Simulation summary

Task: estimate the r2SCAN result for Fe6Al3VSi2 (Cmmm).
Answer: lowest optical phonon at the zone centre (negative if imaginary) 195.7 cm⁻¹

Task: estimate the LDA result for MgLu3O (Pm-3m) (remark: doubtful).
Answer: density of states within about 0.2 eV of the Fermi level 0.481 states/eV per atom

Q: What does PBEsol+DMFT give for Mo3N (P6322)?
A: The calculated band gap is 0.0 eV.

Q: What does MACE-MPA-0 (machine-learned potential) give for Ti6Ga2N (I4/mmm) (remark: doubtful; without LO-TO splitting)?
A: The highest zone-center phonon frequency is 372 cm-1.

Q: What does PBEsol give for BaMgSbF (P4/nmm) (remark: without LO-TO splitting)?
A: The highest zone-center phonon frequency is 285 cm-1.

Task: estimate the HSE06 result for Li2TlPO4 (I-42m) (-0.5% axial strain in the [100] direction).
Answer: calculated band gap 4.5 eV

Task: estimate the r²SCAN+D3(BJ) result for BeSe (P4/nmm) (+1% axial strain in the [100] direction) (remark: without LO-TO splitting).
Answer: highest zone-center phonon frequency 614 cm-1
Measurements on BeSe (F-43m) find a highest zone-centre phonon of 501 cm⁻¹ (film, Raman scattering).

Q: What does LDA give for Hf3TiCN3 (Pmmm) (remark: doubtful: it includes the strain energy of another functional's geometry)?
A: The formation energy is -1.9 eV/atom.

Q: What does HSE06 give for Cs3RbCl4 (Cmmm)?
A: The calculated band gap is 6.1 eV.

Q: What does r2SCAN give for RbClF2 (R-3m) (lattice fixed to that of KClF2)?
A: The lowest optical phonon at the zone centre (negative if imaginary) is 85.26 cm⁻¹, the mean electronic relative permittivity is 2.138, the long-wavelength refractive index (mean over directions) is 1.462 and the birefringence (extraordinary less ordinary index) is 0.254.

Task: estimate the PBEsol result for KRbTl2O2 (Cm) ((010)-plane biaxial strain: -2.4%).
Answer: calculated smallest direct gap 1.680 eV

Task: estimate the HSE06 result for CdSb2 (P43212).
Answer: bulk modulus 37 GPa

Q: What does vdW-DF2 give for ScAlN2 (P-4m2) (2 GPa)?
A: The calculated smallest direct gap is 3.010 eV.

Q: What does PBEsol give for LaMn2Si2 (I4/mmm)?
A: The net magnetic moment is 0.7 μB/atom.
In the lab, it shows a net moment of 0.688 μB/atom (give or take 0.08, the ferromagnetic component of a canted order, at 3 K, by neutron diffraction, on a powder).

Q: What does r²SCAN+SOC give for Ti3NbAl2 (P-3m1)?
A: The formation energy is -0.4 eV/atom.

Q: What does MS-B86bl give for Ti4TaCo5 (P4/mmm) (remark: doubtful: it includes the strain energy of another functional's geometry)?
A: The formation energy is -0.4 eV/atom.